Simulation summary

Formula & Symmetry & observed & Theory & Remark & Cell volume per atom [Å3/atom] \\
\hline
monoclinic WMo$_4$S$_5$Se$_5$ & Cm, monoclinic & - & rev-vdW-DF2 & - & 19.2 \\
Mg2RhAl3 & P63/mmc & - & DFT-PBEsol & - & 16.6 \\
monoclinic MnNi$_4$Si$_4$Ge$_2$ & C2, monoclinic & - & DFT-PBEsol & - & 13.6 \\
monoclinic Nb$_2$Ni & C2/m, monoclinic & - & hybrid DFT (HSE06) & - & 15.2 \\
trigonal Sr$_5$PbTe$_6$ & P-31m, trigonal & - & hybrid DFT (HSE06) & - & 37.6 \\
orthorhombic Y$_2$Sc$_6$SbAs$_7$ & Imm2, orthorhombic & - & DFT (r2SCAN) & - & 22.3 \\
tetragonal Nb$_5$Mo & P4/mmm, tetragonal & - & MACE-MPA-0 (machine-learned potential) & - & 17.8 \\
Ba3Ag2Sn2 & C2/m & - & DFT-PBEsol & - & 33.9 \\
rhombohedral Ge$_3$C & R-3m, rhombohedral & - & DFT (r2SCAN) & - & 17.3 \\
tetragonal Mg$_7$PbS$_4$Se$_2$Te$_2$ & I4mm, tetragonal & - & DFT (r2SCAN) & - & 21.8 \\
monoclinic Ni$_3$Si$_4$ & C2/m, monoclinic & - & DFT-PBEsol & - & 12.4 \\
monoclinic TaMoRuCo$_2$Rh$_3$ & Pm, monoclinic & - & SOGGA & - & 13.1 \\
orthorhombic Pb$_2$GeSe$_4$ & Ama2, orthorhombic & - & PET-OMAD-S (machine-learned potential) & - & 27.2 \\
rhombohedral PbHfO$_3$ & R-3, rhombohedral & PbHfO3 (Pbam): volume 14.10 Å³/atom (100 K, diffraction) & DFT (r2SCAN) & - & 17.4 \\
cubic KF & Pm-3m, cubic & KF (Fm-3m): volume 19.11 Å³/atom (diffraction) & DFT (r2SCAN) & - & 16.1 \\
GaAlBP3 & P1 & - & PET-OMat-S (machine-learned potential) & - & 17.5 \\
orthorhombic In$_4$GaP$_4$As & Imm2, orthorhombic & - & DFT-PBEsol & - & 24.8 \\
Y2Pt6P & R-3m & - & DFT-PBEsol & - & 17.1 \\
monoclinic ordered Zn$_{0.5}$Hg$_{0.5}$Se & Cm, monoclinic & - & DFT-PBEsol & - & 25.4 \\
orthorhombic Fe$_5$Sb$_4$ & Imm2, orthorhombic & - & DFT-PBEsol & - & 15.8 \\
Zr$_2$CS MAX phase & - & volume 15.12 Å³/atom (diffraction) & DFT (r2SCAN) & - & 15.5 \\
orthorhombic Ir$_4$CuGa$_3$ & Fmmm, orthorhombic & - & hybrid DFT (HSE06) & - & 13.5 \\
orthorhombic VRu$_3$ & Cmcm, orthorhombic & - & PET-OMAD-S (machine-learned potential) & - & 13.2 \\
tetragonal ordered Rb$_{0.5}$K$_{0.5}$N$_3$ & I422, tetragonal & - & DFT (r2SCAN) & - & 17.5 \\
TiO2(B) & C2/m & TiO2 (P42/mnm): volume 10.39 Å³/atom (300 K, diffraction) & DFT-PBEsol & - & 11.8 \\
AgCu2GaS4 & Fmm2 & - & PET-OMat-S (machine-learned potential) & - & 19.7 \\
monoclinic ordered In$_2$Se$_{0.25}$S$_{0.75}$ & Cm, monoclinic & - & HSEsol & - & 24.2 \\
rhombohedral InAl$_3$PAs$_3$ & R3m, rhombohedral & - & DFT (r2SCAN) & - & 23.6 \\
monoclinic AgSnGeSe$_4$ & C2, monoclinic & - & DFT (r2SCAN) & - & 29.8 \\
trigonal Pt$_9$Li$_2$Ag & P-3m1, trigonal & - & DFT (r2SCAN) & - & 14.8 \\
Zn2Al3InSi2N8 & C2 & - & DFT-PBEsol & doubtful: it relaxed to a cell whose proportions differ from the given one's by over 8% & 10.9 \\
TaW3Mo4Ru4Pt4 & Immm & - & HISS & - & 14.7 \\